Simulation summary

Rb2PdF3Cl (space group Amm2, #38), +6.75% shear strain between [001] and [010] by ωB97X => calculated electronic band gap 8.99 eV
Sn2Ge5C (space group Cmm2, #35) by LDA => volume per atom 21.3 Å3/atom
SrGe2Br6 (space group C2/m, #12) by r2SCAN+rVV10 (remark: doubtful) => lowest ω_opt(Γ) (< 0 if imaginary) -59.61 1/cm
chalcopyrite AgGaS2 (space group I-42d), -4.5% biaxial strain in the (001) plane by r2SCAN => volume per atom 20.9 Å3/atom; vs experimental value: unstrained AgGaS2 (I-42d): volume = 21.15 Å³/atom (diffraction)